DFT results

r²SCAN+rVV10 run on Zr3Sb (space group Pm-3n) finished: theoretical band-gap energy = 0.00 eV
r2SCAN run on Zn2Sr (space group Imma) finished: atomic volume = 23.4 A^3/atom; vs lab value: volume = 24.28 Å³/atom (diffraction)
r²SCAN with independent particles and r²SCAN's gap, at long wavelengths run on KGeSiH (space group P-3m1) finished: long-wavelength birefringence in the independent-particle approximation = 0.585, index of refraction n(λ → ∞) at the independent-particle level = 2.88
r2SCAN run on chalcopyrite CuInS2 (space group I-42d) finished: fractional contribution of intermode tunnelling to κph at T = 300 K from the phonon Boltzmann equation in r2SCAN = 2 %, κph anisotropy ratio (max/min, 300 K, r2SCAN-BTE) = 1.08, worst-direction phonon thermal conductivity kph at 300 K (Boltzmann transport, r2SCAN) = 8.74 W/(m·K), mean relative phonon linewidth at 300 K (BTE, r2SCAN) = 1.9 %, lattice thermal conductivity along the most conductive direction at 300 K (BTE, r2SCAN) = 9.43 W/(m·K), thermal-conductivity-weighted median phonon mean free path at 300 K from r2SCAN BTE calculations = 221.6 nm
HSE06 run on Cs2IBrF2 (space group I4mm) finished: theoretical band-gap energy = 3.21 eV
HSE06 run on Hf2LiCsS5 (space group C2/m) finished: theoretical Eg^dir = 2.64 eV
r2SCAN run on TlLiSb (space group F-43m) finished: photon-energy span of the hyperbolic band = 0.00 eV, chroma in the L*a*b* color space = 12, perceptual lightness L* = 80, color coordinate a* = -7, CIELAB b* = -10, minimum ħω_p over polarizations = 6.66 eV
PBEsol run on Be8Sc3P8 (space group P-3m1) finished: electrical resistivity at 300 K = 30.0 micro-ohm cm
r²SCAN+rVV10 run on ZnYSi (space group P63/mmc) finished: atomic volume = 19.4 A^3/atom
HSE06 run on V5Tl3O14 (space group P31m) finished: theoretical Eg^dir = 2.94 eV, theoretical band gap in the presence of spin-orbit coupling = 2.90 eV
r2SCAN run on AuSr2NaO4 (space group P4/mmm) finished: atomic volume = 14.8 A^3/atom
r²SCAN+rVV10 run on CdBa2 (space group I4/mmm) finished: formation energy from the elements = -0.25 eV/atom
r²SCAN, of the electrons alone, at long wavelengths run on TlLi2NaCl6 (space group C2/m) finished: linear birefringence = 0.128, real part of the refractive index = 1.806
r2SCAN run on RhNaO2 (space group P63mc) finished: formation energy from the elements = -1.31 eV/atom
r2SCAN run on InKS2 (space group R-3m) finished: mass density = 3.77 g/cc, formation energy with respect to competing phases = 34 meV per atom, atomisation energy per atom = 3.42 eV/atom
r²SCAN+rVV10 run on SrHg2O2 (space group C2/m) finished: atomic volume = 19.5 A^3/atom
r2SCAN run on ReAuO4 (space group C2/c) finished: atomic volume = 18.7 A^3/atom
the Hubbard-I limit (on PBEsol, with multiplets scaled to measurement) run on TaPmO4 (space group P21/c) finished: f-ion valence in the Hubbard-I approximation = 3
GW (G0W0 from r²SCAN) run on Sn(NH3)2Br2 (space group Imm2), start: r²SCAN finished: theoretical band-gap energy = 3.86 eV
HSE06 run on RbK(IO3)2 (space group P21/c) finished: theoretical Eg^dir = 5.58 eV
rev-vdW-DF2 run on NaHTe (space group R3m) finished: formation energy from the elements = -0.36 eV/atom
r2SCAN run on AlLiSe2 (space group I-42d) finished: formation energy from the elements = -1.27 eV/atom
r2SCAN run on Nb2CaO4 (space group Pbcm) finished: mass density = 5.47 g/cc, formation energy with respect to competing phases = 17 meV per atom, atomisation energy per atom = 6.67 eV/atom
PET-OMat, harmonic (on a structure that the potential relaxed and DFT didn't) run on TaH (space group Cccm), element: H finished: lowest zone-center optical phonon frequency (MLIP, imaginary shown as negative) = 108 cm⁻¹, MLIP highest zone-center phonon frequency without the non-analytical correction = 1437 cm⁻¹, lowest phonon frequency at cell-doubling wavevectors from a machine-learning potential (negative if imaginary) = 64 cm⁻¹, largest imaginary phonon frequency from a machine-learning potential (given as negative, 0 if none) = 0 cm⁻¹, upper limit of the phonon spectrum predicted by an ML potential = 1473 cm⁻¹, mean phonon frequency ⟨ω⟩ (MLIP) = 718 cm⁻¹